* SrAg5 [F-43m]: PBEsol+D3(BJ) calculated band gap 0.00 eV
* GaGeP [P3m1, no. 156], shear strain of +4.5% between the [0001] and [11-20] directions: LDA (remark: without LO-TO splitting) top optical phonon 378 cm-1
* BaIn2S2Se2 [Cccm, no. 66]: r²SCAN calculated band gap 2.53 eV
* Na5PS [P4/mmm]: BEEF-vdW energy of formation -0.65 eV/atom
* In4GaP3Sb2 [R3m], at 2 GPa: MACE-MPA-0 (machine-learned potential) volume 28.2 Å³/atom
* Ti6Ga2O [Fm-3m]: r²SCAN lattice constant a 8.102 Å, density 5.528 g/cm³, mean distance to the nearest neighbour 2.275 Å
* PbF4 [I4/mmm], +1.5% biaxial strain in the (001) plane: LDA volume 13.5 Å³/atom; vs experiment: unstrained PbF4 (I4/mmm): volume 14.48 Å³/atom (diffraction)
* Ge5Si [I-4m2, no. 119], under biaxial strain of -0.8% in the (001) plane: Tersoff (force field) energy relative to the unstrained cell 1.404 meV/atom, mean in-plane stress, positive in tension -1.271 GPa